* KLiTa₂Se₆ (R3): PBE0@PBE calculated minimum direct energy gap 1.428 eV
* wurtzite GaP (P63mc): PBE+D3 calculated minimum direct energy gap 1.345 eV [experimental value: GaP (P63mc): band gap = 2.19 eV (nanostructure, film, 10 K, photoluminescence excitation)]
* In₄Se₃ (Pnnm), under biaxial strain of +3.6% in the (001) plane: DFT (LDA) (remark: doubtful: the gap is so narrow that the bands may be crossed or inverted) calculated minimum direct energy gap 0.095 eV [experimental value: unstrained In4Se3 (Pnnm): band gap = 0.65 eV]
* SnGeN₂ (Ima2), under biaxial strain of +3% in the (010) plane: PBE0@PBE calculated minimum direct energy gap 2.966 eV